Simulation summary

Formula	Symmetry	System	Functional	Remark	Result	experimental value
CoCu3	Cmcm	spins parallel	LDA	-	V/N 10.7 Å^3/atom	-
Y4CuO7	C2/m	-	HSE06	-	theoretical band gap E<sub>g</sub> 0.00 eV	-
NaMnPO<sub>5</sub>	P-1, No. 2	-	PBEsol	doubtful	CBM effective mass 2.21 m_0	-
BaAu<sub>3</sub>Ni<sub>2</sub>	P6/mmm, No. 191	-	PET-OMat-S (machine-learned potential)	-	second-order elastic constant C<sub>44</sub> 48.02 GPa; ν<sub>H</sub> 0.331; polycrystalline longitudinal sound velocity 3.431 km/s; polycrystalline shear wave velocity 1.724 km/s; Debye temperature from elastic constants 213.3 K	-
Ta<sub>2</sub>FeIr<sub>3</sub>	Cmmm, No. 65	lattice fixed to that of V<sub>2</sub>FeIr<sub>3</sub>	PET-OMat-S (machine-learned potential)	-	B<sub>0</sub> 461 GPa	-
UNi<sub>4</sub>Al	F-43m, No. 216	-	r2SCAN	-	average DOS within approximately ±0.2 eV of the Fermi level 1.235 states/eV per atom	-
Sb4SeTe5	Imm2	at 1.5 GPa	r2SCAN	-	lattice constant a 4.280 Å; lattice parameter b 6.200 Å; unit cell dimension c 22.62 Å; mass density 6.661 g/cm3; nearest-neighbor distance averaged over all atoms 3.009 Å; minimum first-shell distance around Se 2.915 Å	-
geikielite (magnesium metatitanate)	-	[0001] axis strained by -4.5%, remaining dimensions unchanged	B3PW91	-	theoretical band gap E<sub>g</sub> 5.57 eV	unstrained MgTiO3 (R-3): band gap = 3.7 eV (298 K)
NaCa<sub>3</sub>Ta<sub>2</sub>O<sub>9</sub>	P-3m1, No. 164	-	HSE06	-	heat of formation -2.58 eV/atom	-
Ge2H4O2SSe	Pc	at 4 GPa	rVV10	-	theoretical E<sub>g</sub> (direct) 2.471 eV	-
C<sub>12</sub>H<sub>14</sub>Cl<sub>2</sub>N<sub>2</sub>O<sub>8</sub>	P-1, No. 2	at 1.5 GPa	LDA	-	theoretical E<sub>g</sub> (direct) 3.097 eV	-
K<sub>2</sub>Li<sub>2</sub>MoO<sub>4</sub>	C2/m, No. 12	-	CHGNet 0.3.0 (machine-learned potential)	-	Hill-averaged shear modulus G<sub>H</sub> 26.72 GPa; Young's modulus (Voigt–Reuss–Hill average) 67.16 GPa; ν<sub>H</sub> 0.257; polycrystalline longitudinal sound velocity 4.960 km/s; polycrystalline shear wave velocity 2.837 km/s; Debye temperature from elastic constants 389.3 K	-
vacancy-ordered double perovskite cesium hexaiodoplatinate	-	(111) in-plane biaxial strain of +1.5%	LDA	-	theoretical E<sub>g</sub> (direct) 0.500 eV	unstrained Cs2PtI6 (Fm-3m): optical gap = 1.3 eV (powder, UV-vis-NIR with integrating sphere)
FeWSe<sub>4</sub>	P2/c, No. 13	-	PBEsol	-	V/N 18.0 Å^3/atom	-
VPb	P213	-	PBEsol	-	frequency of the lowest Γ-point optical mode (negative values denote imaginary frequencies) 65.63 1/cm	-
VFe	P4/nmm, No. 129	-	r2SCAN-L	doubtful	heat of formation -0.14 eV/atom	-